{"formula": "B2CeCo3", "sg": "P6/mmm, no. 191", "measured": "volume 11.23 Å³/atom (diffraction)", "xc": "PBE0", "volume [Å³/atom]": 11.6}
{"formula": "EuGeLi2S4", "sg": "I-42m, no. 121", "measured": "a = 6.545, c = 7.696 Å", "xc": "vdW-DF2", "lattice constant a [Å]": 6.619, "lattice constant c [Å]": 8.089}
{"formula": "kyawthuite (BiO4Sb)", "sg": "C2/c, no. 15", "measured": "b = 4.878 Å (single crystal, single-crystal XRD, on the paper's own axes)", "xc": "HSEsol", "lattice constant a [Å]": 11.939, "lattice constant b [Å]": 4.870, "lattice constant c [Å]": 5.449, "cell angle β [degrees]": 105.01}
{"formula": "B4Be4Na2O11", "sg": "P1, no. 1", "xc": "HSEsol", "formation energy [eV/atom]": -2.66}
{"formula": "lacunar spinel GaS8V4", "sg": "F-43m, no. 216", "measured": "GaS8V4 (R3m): ordered moment 0.3 μB (for V, the larger of two sites' moments, at 1.5 K, by neutron diffraction, on a powder)", "xc": "r²SCAN", "spin moment of V [μB]": 1.15}
{"formula": "A-type Ce2O3", "xc": "HSE", "spin moment of Ce [μB]": 0.92}
{"formula": "Ge3Zr5", "sg": "P63/mcm, no. 193", "measured": "a = 8.049, c = 5.613 Å (hexagonal Mn5Si3-type, powder, XRD Rietveld refinement)", "xc": "OFR2", "lattice constant a [Å]": 8.042, "lattice constant c [Å]": 5.587}
{"formula": "LiH", "sg": "Fm-3m", "measured": "zone-centre TO phonon 590 cm⁻¹ (6Li isotope, infrared reflectivity)", "xc": "r2SCAN0", "TO phonon at Γ [cm⁻¹]": 614}
{"formula": "ferberite (FeO4W)", "sg": "P2/c, no. 13", "measured": "a = 4.725, b = 5.696, c = 4.95 Å (neutron powder diffraction, on the paper's own axes)", "xc": "r2SCAN+U", "lattice constant a [Å]": 4.763, "lattice constant b [Å]": 5.686, "lattice constant c [Å]": 4.995, "cell angle β [degrees]": 90.16}
{"formula": "full-Heusler Co2SnTi", "measured": "volume 13.96 Å³/atom (diffraction)", "xc": "vdW-DF3-opt2", "volume [Å³/atom]": 13.8}
{"formula": "SrSeO4", "sg": "P21/c", "measured": "b = 7.34 Å (single crystal, single-crystal X-ray diffraction, on the paper's own axes)", "xc": "HSE", "lattice constant a [Å]": 6.910, "lattice constant b [Å]": 7.390, "lattice constant c [Å]": 8.674, "cell angle β [degrees]": 126.72}
{"formula": "O13V6", "sg": "C2/m, no. 12", "xc": "optB86b-vdW", "spin moment of V [μB]": 0.70, "spin moment of O [μB]": 0.11}
{"formula": "Ta2AlC MAX phase", "sg": "P63/mmc", "xc": "LAK", "remark": "the same as without the splitting, since it is a metal in LAK", "highest phonon at Γ with LO-TO splitting [cm⁻¹]": 667}
{"formula": "rutile NiF2", "sg": "P42/mnm", "xc": "optB88-vdW", "remark": "in its own antiferromagnetic order", "net magnetic moment [μB/atom]": 0.00}
{"formula": "AlO3Pr", "sg": "R-3c, no. 167", "xc": "RPBE", "formation energy [eV/atom]": -2.99}
{"formula": "In4Te3", "sg": "Pnnm, no. 58", "measured": "a = 12.756, b = 15.63, c = 4.441 Å (diffraction, on the paper's own axes)", "xc": "rev-vdW-DF2", "lattice constant a [Å]": 12.896, "lattice constant b [Å]": 15.715, "lattice constant c [Å]": 4.501}
{"formula": "demicheleite-(I) (BiIS)", "measured": "a = 8.46, b = 4.14, c = 10.15 Å (diffraction, on the paper's own axes)", "xc": "MS2", "lattice constant a [Å]": 8.634, "lattice constant b [Å]": 4.142, "lattice constant c [Å]": 10.704}
{"formula": "rock-salt ZrC", "sg": "Fm-3m", "measured": "C44 160 GPa (rock salt (B1))", "xc": "RPBE", "elastic constant C33 [GPa]": 438, "elastic constant C44 [GPa]": 150, "elastic constant C66 [GPa]": 150}
{"formula": "Cs2HgS8Sn3", "sg": "P212121, no. 19", "measured": "a = 7.667, b = 12.341, c = 17.901 Å (293 K, diffraction, on the paper's own axes)", "xc": "HSE", "lattice constant a [Å]": 7.840, "lattice constant b [Å]": 13.426, "lattice constant c [Å]": 18.119}
{"formula": "Nb2S11Tl4", "sg": "P-1, no. 2", "measured": "volume 25.44 Å³/atom (diffraction)", "xc": "vdW-DF-cx", "volume [Å³/atom]": 24.9}
{"formula": "L10 HgPt", "measured": "HgPt (phase not stated): Debye temperature 206 K (from two-phase Hg63Pt37 sample, Mössbauer recoil-free fraction)", "xc": "GGA-PBEsol", "longitudinal speed of sound [km/s]": 3.51, "transverse speed of sound [km/s]": 1.48, "Debye temperature [K]": 192}
{"formula": "NaCl-type SnTe", "measured": "shear modulus 20.8 GPa (isotropic average of measured elastic constants), Young's modulus 51.2 GPa (ultrasonic pulse echo), Poisson's ratio 0.3 (ultrasonic pulse echo), C11 112.5 GPa (298 K), C12 2.1 GPa (cubic, 293 K)", "xc": "DFT-LDA", "isotropic shear modulus [GPa]": 32.3, "isotropic Young's modulus [GPa]": 80.0, "isotropic Poisson's ratio": 0.238, "elastic constant C11 [GPa]": 146, "elastic constant C12 [GPa]": 3.5, "elastic constant C13 [GPa]": 3.5}
{"formula": "Ti2GeC MAX phase", "sg": "P63/mmc", "xc": "vdW-DF-cx", "isotropic shear modulus [GPa]": 114, "isotropic Young's modulus [GPa]": 279, "isotropic Poisson's ratio": 0.222, "elastic constant C11 [GPa]": 303, "elastic constant C12 [GPa]": 82.7, "elastic constant C13 [GPa]": 107}
{"formula": "stibnite Sb2S3", "sg": "Pnma", "measured": "a = 11.284, b = 3.822, c = 11.203 Å (diffraction, on the paper's own axes)", "xc": "BLYP", "remark": "it relaxed far from the starting structure", "lattice constant a [Å]": 14.293, "lattice constant b [Å]": 3.951, "lattice constant c [Å]": 11.759}
{"formula": "Hf3Ge2", "sg": "P4/mbm", "xc": "revTPSS", "formation energy [eV/atom]": -0.84}
{"formula": "AlB2-type B2Zr", "sg": "P6/mmm, no. 191", "measured": "bulk modulus 240.1 GPa (single crystal, 300 K, rectangular parallelepiped resonance)", "xc": "B3LYP", "bulk modulus [GPa]": 238}
{"formula": "CdIn2S4", "sg": "Fd-3m", "measured": "volume 22.48 Å³/atom (diffraction)", "xc": "B3LYP", "volume [Å³/atom]": 24.2}
{"formula": "tetragonal Si2W", "sg": "I4/mmm, no. 139", "measured": "formation enthalpy -22.4 kcal/mol, or -0.324 eV/atom (298 K)", "xc": "OFR2", "formation energy [eV/atom]": -0.30}
{"formula": "hexagonal ReB2", "sg": "P63/mmc", "measured": "C33 1023 GPa (hexagonal ReB2 type, 295 K, resonant ultrasound spectroscopy), C44 269 GPa (hexagonal ReB2 type, 295 K, resonant ultrasound spectroscopy), C66 241 GPa (hexagonal ReB2 type, 295 K, resonant ultrasound spectroscopy)", "xc": "r2SCANh", "elastic constant C33 [GPa]": 1109, "elastic constant C44 [GPa]": 287, "elastic constant C66 [GPa]": 262}
{"formula": "rock-salt CaO", "sg": "Fm-3m", "measured": "Debye temperature 648 K (from elastic constants at 80-270 K)", "xc": "r2SCANh", "Debye temperature [K]": 682}
{"formula": "AlNi2Ti", "sg": "Fm-3m, no. 225", "xc": "optB88-vdW", "volume [Å³/atom]": 12.7}
{"formula": "ZrSiO4", "sg": "I41/amd", "measured": "volume 10.97 Å³/atom (diffraction)", "xc": "rVV10", "volume [Å³/atom]": 11.3}